Simulation summary

r2SCAN+rVV10 run on monoclinic Cu2ZnSnTe3Se (space group Cm) finished: V/N = 26.8 Å3/atom
r2SCAN+rVV10 run on NaCl-type TbTe finished: V/N = 29.0 Å3/atom; vs lab value: volume = 28.51 Å³/atom (diffraction)
r²SCAN run on orthorhombic MoFeSi (space group Pnma) finished: enthalpy of formation = -0.30 eV/atom
vdW-DF-cx run on Na2S (space group Pnma) finished: net magnetization = 0.00 Bohr magnetons per atom
a thermal average over PBEsol's bands (fitted to HSE06's) run on tetragonal CaSeO4 (space group I41/a) finished: electron conductivity effective mass (HSE06) = 0.549 m_e
r²SCAN run on orthorhombic YbH2 (space group Pnma) finished: V/N = 11.0 Å3/atom; vs lab value: volume = 11.78 Å³/atom (diffraction)
phonons alone in r2SCAN, at 300 K run on orthorhombic YGe2 (space group Cmmm) finished: electron mean free path λ at room temperature (r2SCAN, with any SOC correction) = 4.7 nm, intrinsic (phonon-limited) resistivity ρ at room temperature = 57.72 uOhm cm; vs lab value: YGe2 (phase not stated): resistivity = 98 μΩ cm (298 K)
r²SCAN run on NaScTe2 (space group R-3m) finished: net magnetization = 0.00 Bohr magnetons per atom
r2SCAN+U with independent particles and r2SCAN+U's gap, where absorption reaches 1 per μm run on monoclinic Cu2VO3(AsO4) (space group Cc) finished: photon energy at which the absorption coefficient reaches 1 μm⁻¹ = 2.42 eV
r²SCAN run on cubic ZrOSe (space group P213) finished: κ_lat along the a axis at room temperature from the phonon Boltzmann equation in r2SCAN = 8.09 W/m·K, phonon thermal conductivity along b at room temperature from r²SCAN Boltzmann transport calculations = 8.09 W/m·K, phonon thermal conductivity along the c axis at room temperature from r2SCAN Boltzmann transport calculations = 8.09 W/m·K, phonon mean free path at 50% cumulative lattice thermal conductivity at room temperature (BTE, r2SCAN) = 49.2 nm, average lattice thermal conductivity κ_L at room temperature without isotope scattering (Boltzmann transport equation, r2SCAN) = 8.38 W/m·K, r2SCAN BTE 4ph share of heat-carrying phonon scattering at room temperature = 2.6 %
HSE06 run on monoclinic LaMoO4 (space group C2/c) finished: V/N = 13.7 Å3/atom
Boltzmann equation in r2SCAN run on orthorhombic Cu3NbTe2Se2 (space group Cmm2) finished: ratio of coherence conductivity κ_c to total lattice thermal conductivity κ_L at room temperature (BTE with the r2SCAN functional) = 0.92 %, ratio of κ_L in the most conductive direction to that in the least conductive at room temperature (Boltzmann transport, r²SCAN) = 1.08, smallest principal value of the lattice thermal conductivity tensor at room temperature from the Boltzmann transport equation with r²SCAN = 4.60 W/m·K, mean phonon Γ/ω at room temperature (r2SCAN BTE) = 1.37 %, mean κ_lat at room temperature obtained by solving the phonon Boltzmann equation with r2SCAN force constants = 4.83 W/m·K